Computed values

Calculations on ilmenite-type zinc metagermanate(11-20) [R-3] (10.0-Å-thick slab) with HSE06@PBE (remark: doubtful: the cells may differ in a second way, such as a distortion that only some of them made, so their differences needn't come from the stated change) yield an electron affinity of 5.1 eV. With GGA-PBEsol, we obtain for vacancy-ordered double perovskite cesium tin(IV) chloride(110) (14.6-Å-thick slab) an electron affinity of 4.5 eV. Calculations on a sheet of 4H-tin diselenide [P6<sub>3</sub>mc] (3-layer) with r2SCAN+D3(BJ) (remark: doubtful) yield an electron affinity of 5.4 eV. Measurements on SnSe2 (P-3m1) find an electron affinity of 5.18 eV (n-type). With GGA-PBEsol, we obtain for the (110) surface of zinc-blende CdTe [F-43m] (11.5 Å film) an electron affinity of 3.9 eV. Measurements on CdTe (F-43m) find an electron affinity of 4.28 eV.